Calculated properties

crystal	space group	experimental value	method	volume [Å³/atom]
Re2N	P63/mmc	-	r²SCAN	11.4
Ag3AsCl6	C2/m	-	r²SCAN	25.2
double perovskite SnMgLa2O6	-	-	r²SCAN	13.0
Fe3GeAs2	P-62m	-	r²SCAN	15.0
AlNbMn2	Fm-3m	-	r²SCAN	15.0
Hg3Rb2Se4	Ibam	-	r²SCAN+rVV10	30.3
Tl10Hg3Cl16	I4/m	volume 29.49 Å³/atom (diffraction)	r²SCAN+rVV10	28.2
Bi2Ca3Br6	R-3m	-	vdW-DF-cx	33.9
Ag2PtBr6	R-3	-	rev-vdW-DF2	26.3
Zn2NH2F3	C2	-	r²SCAN	11.5
MnPaF7	Imma	-	r²SCAN+U	19.8
BaBi2O6	P-31m	-	rev-vdW-DF2	17.6